Computed values

| Formula | Symmetry | System | Method | Remark | Result | expt. |
|---|---|---|---|---|---|---|
| MgSiPAs | Cc | - | PBEsol+SOC | - | directionally averaged hole effective mass (harmonic mean) 0.280 m_0 | - |
| Hf3Sn | Pm-3n | - | HSE06 | - | compression modulus 115 GPa | - |
| ordered Pd5Zn0.5Hg0.5 | C2/m | - | r²SCAN | - | ΔE_f -0.2 eV/atom | - |
| ordered Mg0.75Zn0.25Se | Cmmm | - | HSE06 | - | volume per atom 20 Å3/atom | - |
| Ga2Al5As7 | R3m | - | PBEsol | - | directionally averaged hole effective mass (harmonic mean) 0.199 m_0; Hill-averaged shear modulus G_H 40.57 GPa; Hill-averaged Young's modulus 102.3 GPa; ν_VRH 0.261; theoretical Vickers hardness (H_v, empirical model) 6.126 GPa | - |
| GaB4P4Sb | Imm2 | - | PBEsol | - | volume per atom 14 Å3/atom | - |
| CuAuAgIn | I-4m2 | cell parameters taken from PdAuAgIn | HSE06 | - | theoretical energy band gap 0.0 eV | - |
| CsCd2GaSe4 | I-42m | - | PBEsol | doubtful: a reported test of magnetic order or of stability may not show what is said of it | volume per atom 29 Å3/atom | - |
| CsY2TlTe4 | P-6m2 | - | LDA | - | lowest optical phonon frequency at Γ (imaginary shown as negative) 34.29 cm⁻¹ | - |
| half-Heusler LuNiSb | F-43m | - | PET-OMat-S (machine-learned potential) | - | volume per atom 20 Å3/atom | volume 20.04 Å³/atom (diffraction) |
| CuSiSO2 | Pmc21 | at 4 GPa | r²SCAN | - | electronic density of states near the Fermi level (within about 0.2 eV) 0.292 states/eV per atom; spin polarisation near the Fermi level -71.05 %; maximum site-projected spin moment 0.252 μB | - |
| La4Pd2Zn2BC | I4/mmm | under uniaxial strain of +2.4% in the [100] direction | rVV10 | - | electronic density of states near the Fermi level (within about 0.2 eV) 0.671 states/eV per atom | - |